Benchmark for AuCuSn2 (P-3m1)

Lattice constant a: calculated: DFT-PBE 4.31 Å; DFT-PBEsol 4.231 Å | lab: 4.26 Å (single crystal, X-ray diffraction)
Lattice constant c: calculated: DFT-PBE 5.335 Å; DFT-PBEsol 5.234 Å | lab: 5.269 Å (single crystal, X-ray diffraction)